Within HSE06, a neutral indium-on-arsenic antisite (In_As) (site 3 of 5) in trigonal ordered In0.5Ga0.5P0.375As0.625 (P3m1) (supercell of 48 atoms) (remark: doubtful: the moment doesn't fit the electron count, so bands are partly filled on this k-mesh) is found to have a computed gap between filled and empty levels of 0.000 eV, a net spin moment of the cell of 1 μB and a largest spin moment on one atom of 0.160 μB.
The (100) face of orthorhombic Zr2Co2Sn (Cmmm) (5.8-Å-thick slab) was studied in HSE06, where its density of states within about 0.2 eV of the Fermi level equals 0.685 states/eV per atom.
The (110) face of tetragonal Ca2PtAu (P4/mmm) (7.4-Å-thick slab) was studied in HSE03, where its computed band gap equals 0.00 eV.
Within r²SCAN, Ca2Pd2Cu4P5 (I4/mmm) is found to have a lattice constant a of 4.043 Å and a lattice constant c of 24.61 Å.
Within HISS, the (100) face of tetragonal FePt2Ni (I-4m2) (7.4-Å-thick slab) is found to have a work function of 4.77 eV.
orthorhombic BaNb2O6 (Pbam) was studied in HSEsol, where its computed band gap equals 4.09 eV. Experimentally, BaNb2O6 (C2221) has a band gap of 3.77 eV (powder, diffuse reflectance).
The (11-20) surface of Fe3CoNi (R3m) (3.7 Å film) was studied in EAM (force field) (remark: not the ground state), where its surface energy equals 1.90 J/m².
monoclinic Sc4BiSbS2 (C2/c) was studied in r²SCAN, where its volume equals 22.2 Å³ per atom.
Within PBEsol, Pb2Si3Ge5 (Imm2) is found to have a density of states within about 0.4 eV of the Fermi level of 0.133 states/eV per atom and an energy of mixing from PbSi4 and PbGe4 in the Imm2 structure of -4.345 meV/atom.
The neutral xenon interstitial (Xe_i) in trigonal Sc3PtZn3Si2 (P31m) (27-atom host supercell, chemical potentials taken from the elemental phases) was studied in PET-OMat-S (machine-learned potential), where its formation energy equals 8.65 eV.
The (010) surface of CdGa4Bi4S (R3m) (4.4 Å film) was studied in HISS, where its ionization potential equals 5.07 eV.
Within vdW-DF2, lead substituting for titanium (Pb_Ti) in monoclinic Ti6O (C2/m) (1 out of 24) is found to have a density of states within about 0.4 eV of the Fermi level of 1.029 states/eV per atom.
Within PBEsol, the (0001) face of hexagonal Li3As (P63/mmc) (7.8-Å-thick slab) is found to have an electron affinity of 1.69 eV.
Within GAM, tetragonal Rb2ZrCl4Br2 (I4/m) (remark: doubtful: it includes the strain energy of another functional's geometry) is found to have a formation energy of -1.79 eV per atom.
Within BEEF-vdW, In6Se7S (C2/m) (close pair) is found to have a density of states within about 0.4 eV of the Fermi level of 0.182 states/eV per atom.
Titanium substituting for vanadium (Ti_V) in orthorhombic ScVO4 (Cmcm) (1 out of 6) was studied in HSE06, where its substitution energy equals 1.72 eV.
Within HSE06, the (110) face of monoclinic Sr2V2O7 (C2/m) (17.6-Å-thick slab) is found to have a computed band gap of 4.97 eV. As measured, bulk Sr2V2O7 (P-1) has a band gap of 2.97 eV (powder, UV-visible absorption edge).
The (10-10) face of trigonal IrPt2 (P-3m1) (21.5-Å-thick slab) was studied in MS0, where its computed band gap equals 0.00 eV.
orthorhombic Ti6MoCo5 (Immm) was studied in PBEsol, where its bulk modulus equals 186 GPa.
The (101) face of tetragonal K2SCl4Br2 (I4/m) (11.3-Å-thick slab) was studied in HSE06, where its computed band gap equals 2.79 eV.
Sr3Ni3Ga4 (R3m) was studied in PET-OMat-S (machine-learned potential), where its bulk modulus equals 56 GPa.
Bismuth substituting for phosphorus (Bi_P) in hexagonal EuAgP (P63/mmc) (1 out of 8) was studied in PBEsol, where its density of states within about 0.4 eV of the Fermi level equals 2.265 states/eV per atom, its spin polarisation near the Fermi level equals 97.15 %, its net spin moment of the cell equals 56 μB and its largest spin moment on one atom equals 6.824 μB.
Within r²SCAN, gold substituting for magnesium (Au_Mg) in monoclinic MgLa2MoO6 (C2/m) (1 out of 4) is found to have a lattice constant a of 10.09 Å, a lattice constant b of 5.546 Å, a lattice constant c of 5.746 Å, a mean distance from the doped site to its 6 nearest neighbours of 2.353 Å and a change in volume per atom of 3.801 %.
Within SevenNet-0 (machine-learned potential), the neutral tellurium self-interstitial (Te_i) in monoclinic Ba2GeTe5 (Cm) (32-atom host supercell, chemical potentials taken from the elemental phases) is found to have a formation energy of 0.57 eV.
Within r²SCAN, hexagonal ordered TiIrSi0.5Ge0.5 (P-6m2) is found to have an elastic constant C33 of 349.7 GPa, an elastic constant C44 of 69.43 GPa, a Poisson's ratio (Hill average) of 0.324, a longitudinal speed of sound in a polycrystal of 5.489 km/s, a transverse speed of sound in a polycrystal of 2.803 km/s and an elastic Debye temperature of 382.2 K.
O substituting for C in Nb8CN4 (P4/mmm) (1 in 4) was studied in r²SCAN, where its lattice constant a equals 4.357 Å, its lattice constant c equals 8.777 Å, its mean distance from the doped site to its 6 nearest neighbours equals 2.278 Å and its change in volume per atom equals -0.324 %.
La2Zr2O5Te2 (I4/mmm) was studied in PBEsol, where its formation energy equals -2.92 eV per atom.
Within WC, monoclinic Y2ScAlO6 (P21/c) is found to have a hole mass (harmonic mean over directions) of 1.035 m_e.
S substituting for B in HfB2 (P-3m1) (1 in 36) was studied in rev-vdW-DF2 (remark: doubtful: it includes the strain energy of another functional's geometry), where its substitution energy equals 4.81 eV.
Within r²SCAN, Au3AgSn3 (R-3) is found to have a bulk modulus of 65 GPa.
cubic NbCoPb (F-43m) was studied in HSE06, where its shear modulus (Hill average) equals 71.48 GPa, its Young's modulus (Hill average) equals 187.4 GPa, its elastic constant C11 equals 303.7 GPa, its elastic constant C12 equals 96.17 GPa, its elastic constant C44 equals 55.48 GPa and its Poisson's ratio (Hill average) equals 0.311.
Within r2SCAN+D3(BJ)-ATM, a neutral B interstitial in PdCu4 (C2/m) (30-atom cell) is found to have a density of states within about 0.4 eV of the Fermi level of 0.308 states/eV per atom.